{"formula": "orthorhombic Ti₃GeO", "sg": "Cmcm", "xc": "phonons alone in r2SCAN, at 300 K", "r2SCAN electron mean free path at 300 K, including any spin-orbit correction [nm]": 4.7, "ρph(300 K) [μΩ cm]": 47.33}
{"formula": "cubic Ta₃Nb", "sg": "Fm3̄m", "xc": "r2SCAN+rVV10", "density ρ [g/cm^3]": 14.75, "energy relative to competing phases [meV per atom]": 9, "cohesive energy (E_coh) [eV per atom]": 7.95, "total DOS at the Fermi energy [per eV per atom]": 1.26}
{"formula": "chalcopyrite magnesium silicon phosphide", "sg": "I4̄2d", "xc": "HSE06+D3", "atomic volume [Å^3/atom]": 20, "measured": "volume = 20.65 Å³/atom (diffraction)"}
{"formula": "alpha-CaAlF5", "sg": "C2/c", "xc": "r2SCAN+rVV10", "net magnetic moment μ [Bohr magnetons per atom]": 0.0}
{"formula": "orthorhombic ScRuP", "sg": "Pnma", "case": "spin-orbit: if heavy", "xc": "phonons alone in r2SCAN, at 300 K", "intrinsic (phonon-limited) resistivity ρe-ph at T = 300 K (r²SCAN plus SOC correction, if any) [μΩ cm]": 62.04, "electron λ_mfp(300 K) [nm]": 4.98}
{"formula": "AgCd2BS4", "sg": "Pmn21", "xc": "DFT (r2SCAN)", "density ρ [g/cm^3]": 4.75, "energy relative to competing phases [meV per atom]": 22, "cohesive energy (E_coh) [eV per atom]": 3.45}
{"formula": "LiFePO4", "sg": "Pnma", "xc": "r2SCAN+U", "remark": "without scattering by spins", "lattice thermal conductivity along the a axis at 300 K from the Boltzmann transport equation with r2SCAN+U [W/(m K)]": 2.34, "r2SCAN+U phonon thermal conductivity in the b direction at 300 K from the Boltzmann transport equation [W/(m K)]": 4.19, "c-axis lattice thermal conductivity at 300 K from the Boltzmann transport equation with r2SCAN+U [W/(m K)]": 3.26, "r2SCAN+U Boltzmann-transport lattice thermal conductivity κl along the highest-κ direction at 300 K [W/(m K)]": 4.19, "average lattice thermal conductivity of the isotopically pure crystal at 300 K (BTE, r2SCAN+U) [W/(m K)]": 3.29}
{"formula": "tetragonal Sc₂MoO₆", "sg": "P4₂/mnm", "xc": "r2SCAN+U", "lattice thermal conductivity along the a axis at 300 K from the Boltzmann transport equation with r2SCAN+U [W/(m K)]": 7.35, "r2SCAN+U phonon thermal conductivity in the b direction at 300 K from the Boltzmann transport equation [W/(m K)]": 7.35, "c-axis lattice thermal conductivity at 300 K from the Boltzmann transport equation with r2SCAN+U [W/(m K)]": 7.50, "r2SCAN+U Boltzmann-transport lattice thermal conductivity κl along the highest-κ direction at 300 K [W/(m K)]": 7.50, "phonon mean free path at 50% cumulative lattice thermal conductivity at 300 K (BTE, r2SCAN+U) [nm]": 15.2, "average lattice thermal conductivity of the isotopically pure crystal at 300 K (BTE, r2SCAN+U) [W/(m K)]": 7.46}